First-principles data

When Ga2Al2P3As [Cm, monoclinic] is calculated with PBEsol, the average distance from Ga to its 4 nearest neighbors is 2.376 Å and the average distance from Al to its 4 nearest neighbors is 2.393 Å. We ran PET-MAD-S 1.6+D3(BJ) (machine-learned potential) on ZrCl4 [P2/c] and found that its atomic volume is 27.4 Å³/atom. In experiments on it, the volume is 27.82 Å³/atom (diffraction). When a neutral vacancy on the As sublattice (VAs) in K2GeAs2 [Ibam, orthorhombic] (30-atom supercell, referenced to the pure elements) is calculated with PBE+D3(BJ) (remark: doubtful: it includes the strain energy of another functional's geometry), the energy of formation is 1.45 eV. We ran PBEsol on TiVSi4 [F222] and found that its unit cell dimension a is 4.664 Å, its lattice parameter b is 8.059 Å, its c is 8.408 Å, its ρ is 4.437 g cm⁻³, its nearest-neighbor distance averaged over all atoms is 2.488 Å and its average distance from V to its 10 nearest neighbors is 2.617 Å. When Pd2LaAs2 [Fmmm, orthorhombic] is calculated with vdW-DF-cx, the atomic volume is 19.2 Å³/atom. When a (1 1 1)-oriented L12 PdFe3 surface (4.3 Å thick) is calculated with PBE, the N(E) within ~0.2 eV of E_F is 1.354 states/eV per atom, the spin polarization near E_F is -66.19 % and the largest single-site spin moment (m_max) is 2.954 Bohr magnetons. We ran PW91 on a (0 0 1)-oriented rutile-type SiO2 surface (6.7 Å thick) and found that its valence band maximum below the vacuum level is 6.83 eV. In experiments on SiO2 (amorphous), the ionisation energy is 9.4 eV. We ran LDA on a neutral vacancy on the S sublattice (VS) (site 1 of 5) in Sn4S5Se3 [P3m1, trigonal] (periodic cell with 36 atoms) and found that its calculated largest energy gap near the Fermi level is 0.476 eV and its calculated occupied-unoccupied gap is 0.476 eV. Measurements on undoped SnS1.25Se0.75 (alloy, P-3m1) find an optical gap of 1.71 eV (300 K, piezoreflectance).